First-principles data

r²SCAN+rVV10 run on ferroelectric LiTaO3 (R3c, #161), (11-20)-oriented surface, 10.4 Å film finished: electron affinity = 3.25 eV
revPBE run on wurtzite GaP, (10-10)-oriented surface, 13.3 Å film finished: electron affinity = 3.73 eV; vs lab value: GaP (F-43m): electron affinity 3.75 eV
DFT (PBE) run on tin platinum selenide SnPtSe4 (C2/m, #12), ultrathin sheet, 1 layer finished: electron affinity = 4.65 eV
DFT (PBEsol) run on GaB2N3 (Imm2, #44), (100)-oriented surface, 8.2 Å film finished: electron affinity = 3.71 eV
LAK run on Al2PSb (R3m), (11-20) surface, 8.3 Å film finished: electron affinity = 3.98 eV
DFT (r2SCAN) run on Cd2P3I (C2/c, #15), (001)-oriented surface, 11.1 Å film (remark: doubtful: a missing or small moment may come from starting with too little spin, or none) finished: electron affinity = 4.97 eV
rev-vdW-DF2 run on 2H-MoTe2 (P63/mmc, #194), ultrathin sheet, 2 layers finished: electron affinity = 4.09 eV; vs lab value: MoTe2 (P63/mmc): electron affinity 4.14 eV (film, 5.6 nm, UPS valence edge combined with the Tauc gap)
PW91 run on zinc blende CdS, (110)-oriented surface, 8.4 Å film finished: electron affinity = 4.45 eV; vs lab value: CdS (P63mc): electron affinity 4.8 eV (single crystal, photoemission)
r²SCAN+rVV10 run on Mg5S4Te (I-4m2, #119), (100)-oriented surface, 6.2 Å film finished: electron affinity = 2.88 eV
PBE+rVV10L run on molybdomenite (PbSeO3), ultrathin sheet, 2 layers finished: electron affinity = 2.81 eV
HSE06@PBE run on lead tin chloride PbSnCl4, ultrathin sheet finished: electron affinity = 4.11 eV
rSCAN run on BN (Fmm2), sheet, 1 layer finished: electron affinity = 0.88 eV; vs lab value: BN (cubic, F-43m): electron affinity -0.3 eV
PBE+D3(BJ) run on SnPtS2SeTe (Pm, #6), ultrathin sheet, 1 layer (remark: doubtful) finished: electron affinity = 4.23 eV
PBE+D3 run on sodium lithium gallium arsenide Na2LiGaAs2 (Cmce, #64), (110)-oriented surface, 4.6 Å film finished: electron affinity = 2.71 eV
DFT (PBE) run on Al2SeS (Pmn21, #31), (100)-oriented surface, 9.4 Å film finished: electron affinity = 4.13 eV
LAK run on Ge2SSe, ultrathin sheet (remark: doubtful) finished: electron affinity = 2.87 eV
DFT (PBE) run on InGaNAs (R3m, #160), (11-20)-oriented surface, 5.7 Å film finished: electron affinity = 4.70 eV
DFT (PBE) run on zincospiroffite (Zn2Te3O8), (001)-oriented surface, 5.8 Å film finished: electron affinity = 2.51 eV
HSEsol run on Zn3SSe2 (P63mc, #186), (10-10)-oriented surface, 3.4 Å film finished: electron affinity = 3.11 eV
HSE06@PBE run on gallium aluminum nitride GaAlN2 (P3m1, #156), (11-20)-oriented surface, 6.3 Å film finished: electron affinity = 3.20 eV
DFT (r2SCAN) run on alpha-Li3N, (10-10)-oriented surface, 12.5 Å film finished: electron affinity = 1.64 eV
DFT (PBE) run on mercury zinc telluride Hg4ZnTe5 (Imm2, #44), (100)-oriented surface, 9.0 Å film finished: electron affinity = 3.97 eV
HSE06@PBE run on Sb4Se5S (Pmn21, #31), ultrathin sheet, 2 layers finished: electron affinity = 4.05 eV
DFT (PBE) run on beta-Ge3N4, (0001)-oriented surface, 4.7 Å film finished: electron affinity = 5.70 eV